DFT results

Sr2ZrTiO6 (space group I4/m) by MACE-MPA-0 (machine-learned potential) -> atomic volume 13.3 Å³ per atom
LaIrGe (space group I41md) by GGA-PBEsol (remark: doubtful: it includes the strain energy of another functional's geometry) -> ΔHf -0.71 eV atom⁻¹
Sc-Ta-In compound ScTaIn2 (space group Cmmm) by PET-OMat-S (machine-learned potential) -> elastic Debye temperature θD 269.6 K
ZrO2 (space group Pca21), +2% biaxial strain in the (100) plane by GGA-PBEsol (remark: doubtful) -> me* 1.59 m_e
YPt2AlP (yttrium platinum aluminum phosphide) (space group P4/nmm) by r²SCAN -> density of states N(E) averaged over approximately EF ± 0.2 eV 0.567 states/eV per atom
alpha-Si3N4 by GGA-PBE -> me* 0.71 m_e [experiment: Si3N4 (amorphous): electron mass = 0.5 m_e (film, approximate value)]
SnSi5C6 (space group C2), +0.8% (100) biaxial strain by r²SCAN -> theoretical band gap Eg 1.77 eV
ordered Hf0.25Zr0.5Ti0.25O2 (space group P-42m) by GGA-PBEsol -> atomic volume 10.7 Å³ per atom
rock salt YN (space group Fm-3m) by GGA-PBEsol -> atomic volume 14.3 Å³ per atom [experiment: volume = 14.65 Å³/atom (diffraction)]
Li3PbGaTe4 (space group P-43m) by BLYP -> ΔHf -0.63 eV atom⁻¹
ordered Al1.5Ga0.5O3 (space group R3), +1% (0001) biaxial strain by GGA-PBEsol -> atomic volume 9.0 Å³ per atom
Ti-Ta-Co-Al compound TiTaCoAl3 (space group Amm2), +2.25% (010) biaxial strain by r²SCAN -> atomic volume 15.0 Å³ per atom
Li4AgF5 (space group C2/m), +1.5% biaxial strain in the (001) plane, other dimensions held by GGA-PBEsol -> energy difference ΔE with respect to the unstrained lattice 1.134 meV/atom, mean in-plane stress σ∥ (positive = tensile) 2.121 GPa
TmEuIr2Ge4 (thulium europium iridium germanide) (space group Immm) by PBE+U -> atomic volume 19.9 Å³ per atom
TaN (tantalum nitride) (space group P6_3/mmc), -4.5% (0001) biaxial strain by PET-OMat-S (machine-learned potential) (remark: without LO-TO splitting) -> maximum zone-center phonon frequency (no LO-TO splitting) 610 cm^-1
HfTaO4 (hafnium tantalum oxide) (space group P2_1/c) by MACE-MPA-0 (machine-learned potential) -> ΔHf -3.19 eV atom⁻¹
rutile SnO2 (space group P4_2/mnm), +2% (001) biaxial strain by GLLB-SC -> me* 0.24 m_e [experiment: unstrained SnO2 (P42/mnm): electron mass = 0.3 m_e (density-of-states)]
SiC (space group Pmm2), +3% (100) biaxial strain by GGA-PBE -> density of states N(E) averaged over approximately EF ± 0.4 eV 0.144 states/eV per atom
Nb3N5 (space group Cmcm), +2.4% uniaxial strain along [100] by GGA-PBE -> orientationally averaged effective hole mass (harmonic average) 0.617 m_e, energy difference ΔE with respect to the unstrained lattice 4.892 meV/atom, axial stress under uniaxial loading (tensile positive) 5.218 GPa
NaMnVF6 (sodium manganese vanadium fluoride) (space group P4_2nm), +1% (001) biaxial strain by LAK -> net magnetization 0.78 Bohr magnetons per atom
cubic KPbCl3 by GGA-PBEsol -> orientationally averaged effective hole mass (harmonic average) 0.172 m_e, Voigt–Reuss–Hill shear modulus 8.73 GPa, VRH-averaged elastic modulus E 23.44 GPa, C11 59.90 GPa, C12 7.33 GPa, C44 3.24 GPa
rhombohedral BaTiO3 (space group R3m) by GGA-PBEsol (remark: doubtful) -> orientationally averaged effective hole mass (harmonic average) 1.194 m_e
CrFeO3 (chromium iron oxide) (space group R32) by GGA-PBE -> ΔHf -1.58 eV atom⁻¹
C3Si (space group P3m1) by LAK -> atomic volume 8.2 Å³ per atom